Computed values

We ran DFT (PBEsol) on orthorhombic KEuPd₅Zn₅ in Cmm2 and found that its volume is 17.6 Å³ per atom.

We ran AM05 on Ni6MgAlC2 in P4/mmm and found that its volume is 10.5 Å³ per atom.

When monoclinic Er₄Co₂InGe₄ in C2/m is calculated with DFT (PBE), the volume is 19.5 Å³ per atom.

When CaSrTi2O6 in P4/mmm (at 1.5 GPa) is calculated with DFT (PBE), the volume is 11.9 Å³ per atom.

When tetragonal Sr₂HfTiO₆ in P4/mmm is calculated with DFT (PBE), the volume is 13.2 Å³ per atom.

We ran PBE+D3(BJ) on CaSn2ZnO4 in I4mm (-1% biaxial strain in the (001) plane) and found that its volume is 17.5 Å³ per atom.

We ran PET-MAD-S 1.6 (machine-learned potential) on orthorhombic Nb₂TaGeO₈ in Pmm2 (at a pressure of 8 GPa) and found that its volume is 10.3 Å³ per atom.

We ran CHGNet 0.3.0 (machine-learned potential) on hexagonal K₅AuAs₂ in P6₃/mmc (under biaxial strain of +1.6% in the (101̄0) plane) and found that its volume is 35.7 Å³ per atom. Experiment gives unstrained K5AuAs2 (P63/mmc) a volume of 34.15 Å³/atom (diffraction).

When trigonal PbSi₄C₃Ge₂ in P3m1 is calculated with GFN1-xTB (tight binding), the volume is 16.1 Å³ per atom.

When K2CdHgCl6 in P4/mmm (at 4.5 GPa) is calculated with SevenNet-l3i5 (machine-learned potential), the volume is 26.4 Å³ per atom.

When trigonal Sn₃STe₂ in P3̄m1 is calculated with WC, the volume is 29.0 Å³ per atom.

When monoclinic BaSrNi₃F₁₀ in C2/m is calculated with PBE+U, the volume is 13.3 Å³ per atom.

When WMo3S8 in P-6m2 (-0.75% uniaxial strain along [11-20]) is calculated with PET-OMat-S+D3(BJ) (machine-learned potential), the volume is 17.4 Å³ per atom.

When tetragonal WSi2 in I4/mmm (-1% uniaxial strain along [100]) is calculated with LAK, the volume is 13.4 Å³ per atom. Measurements on unstrained WSi2 (I4/mmm) find a volume of 13.48 Å³/atom (diffraction).

When rhombohedral In₂Al₃NP₄ in R3m (at a pressure of 6 GPa) is calculated with DFT-LDA, the volume is 18.6 Å³ per atom.

When hexagonal silver oxide (-1% [112̄0] uniaxial strain) is calculated with r2SCAN meta-GGA, the volume is 14.2 Å³ per atom. When unstrained Ag2O (Pn-3m) is measured, the volume is 17.50 Å³/atom (diffraction).

When perovskite potassium zinc fluoride in Pm3̄m (+2% [001] uniaxial strain) is calculated with PET-OMat-S (machine-learned potential), the volume is 14.2 Å³ per atom. In experiments on unstrained KZnF3 (Pm-3m), the volume is 13.29 Å³/atom (diffraction).

When tetragonal calcium titanate perovskite (under biaxial strain of +1% in the (001) plane) is calculated with PET-MAD-S 1.6 (machine-learned potential), the volume is 11.3 Å³ per atom. When unstrained CaTiO3 (I4/mcm) is measured, the volume is 11.76 Å³/atom (298 K, diffraction).

We ran rev-vdW-DF2 on GeBr4 in P21/c (+4.5% biaxial strain in the (001) plane) and found that its volume is 36.5 Å³ per atom. Experiment gives unstrained GeBr4 (P21/c) a volume of 34.68 Å³/atom (93 K, diffraction).

We ran MACE-MPA-0 (machine-learned potential) on monoclinic InGaO₃ in C2/m and found that its volume is 12.0 Å³ per atom. Experiment gives InGaO3 (P63/mmc) a volume of 11.42 Å³/atom (diffraction).

We ran DFT (PBEsol) on tetragonal Ca₂CuFeO₄ in P4/mmm (under biaxial strain of +1.2% in the (001) plane) and found that its volume is 11.8 Å³ per atom.

When trigonal Sc₂InN₃ in P3̄m1 is calculated with PET-OMat-S+D3(BJ) (machine-learned potential), the volume is 11.7 Å³ per atom.

We ran PET-OMat-S (machine-learned potential) on tetragonal Si₂CGe in P4̄m2 (under biaxial strain of -1% in the (001) plane) and found that its volume is 15.2 Å³ per atom.

We ran DFT (PBE) on trigonal In₃Ga₅P₈ in P3m1 and found that its volume is 22.9 Å³ per atom.

When monoclinic Al₆N₅P in Cm is calculated with PET-OMat-S (machine-learned potential), the volume is 11.9 Å³ per atom.

When hexagonal Ga₂TeSe in P6̄m2 is calculated with PBEsol+D3, the volume is 27.1 Å³ per atom.

We ran Tersoff (force field) on trigonal Ge₅Si₃ in P3m1 (at a pressure of 2 GPa) and found that its volume is 21.1 Å³ per atom.

We ran PET-OMat-S (machine-learned potential) on hexagonal HfZrWC in P6̄m2 (-1% [0001] uniaxial strain) and found that its volume is 16.4 Å³ per atom.

We ran WC on rhombohedral CaHfO₂F₂ in R3m and found that its volume is 12.1 Å³ per atom.

We ran PET-OMat-S (machine-learned potential) on orthorhombic copper disulfide in Pnnm (+1.5% [100] uniaxial strain) and found that its volume is 16.7 Å³ per atom. As measured, unstrained CuS2 (P21) has a volume of 15.46 Å³/atom (293 K, diffraction).

We ran DFT (PBE) on cubic RuNiSi in F4̄3m and found that its volume is 14.0 Å³ per atom.

We ran DFT-LDA on θ-Al2O3 in C2/m (-4.5% biaxial strain in the (001) plane) and found that its volume is 8.7 Å³ per atom. In the lab, unstrained Al2O3 (C2/m) shows a volume of 9.37 Å³/atom (diffraction).